{"compound": "Sn2AgNi4Sb", "space_group": "I4/mmm, #139", "method": "PBEsol", "remark": "without LO-TO splitting", "highest phonon wavenumber at q = 0 (without LO–TO splitting) [1/cm]": 219}
{"compound": "YCa3Te4", "space_group": "Cmmm, #65", "method": "PBEsol", "N(E) within ~0.2 eV of EF [states/eV per atom]": 0.283, "G_VRH [GPa]": 27.82, "Hill Young's modulus EH [GPa]": 69.62, "Poisson's ratio (Hill)": 0.251, "polycrystalline P-wave velocity [km/s]": 4.108, "vt (polycrystal) [km/s]": 2.367}
{"compound": "Ti2Ta2W2C3", "space_group": "C2/m", "method": "r²SCAN-L", "remark": "doubtful", "N(E) within ~0.2 eV of EF [states/eV per atom]": 0.282}
{"compound": "GaFe4V3", "space_group": "Pmmm, #47", "method": "rVV10", "calculated bandgap [eV]": 0.0}
{"compound": "C16H10HgN4S4", "space_group": "C2", "system": "-2.4% biaxial strain in the (001) plane", "method": "rVV10", "atomic volume [Å³/atom]": 12, "measured": "unstrained C16H10HgN4S4 (C2): volume 12.51 Å³/atom (105 K, diffraction)"}
{"compound": "Ir2VTa", "space_group": "P4/mmm, #123", "system": "ordered P4/mmm structure with 100% unlike-atom pairs", "method": "r2SCAN", "N(E) within ~0.4 eV of EF [states/eV per atom]": 0.923}
{"compound": "In4BP5", "space_group": "I-4m2", "method": "SCAN+rVV10", "remark": "doubtful", "CBM effective mass [m0]": 0.17}
{"compound": "CsCdAlP2", "space_group": "C2/m", "method": "HSEsol", "calculated bandgap [eV]": 1.7}